Crystal; Symmetry; System; Method; Volume [Å³ per atom]; observed
NaCl-type ZnSe; -; -; optB88-vdW; 19.9; ZnSe (F-43m): volume = 22.55 Å³/atom (diffraction)
half-Heusler TiNiGe; -; at 12 GPa; DFT-PBEsol; 13.7; -
Cu3InGa2O6; C2/m; -; PET-OMAD-S (machine-learned potential); 11.8; -
CdHgSe2; No. 156; -; DFT-r2SCAN; 29.3; -
marcasite-type RuAs2; Pnnm; -; PET-OMat-S+D3(BJ) (machine-learned potential); 16.6; volume = 16.61 Å³/atom (diffraction)
NaCl-type RbBr; -; -; rSCAN; 41.4; volume = 40.65 Å³/atom (diffraction)
AgAl4; I4/mmm; -; EAM (force field); 16.6; -
Au; Fm-3m; at 8 GPa; EAM (force field); 16.3; Au (Fm-3m) at ambient pressure: volume = 16.88 Å³/atom (293 K, diffraction)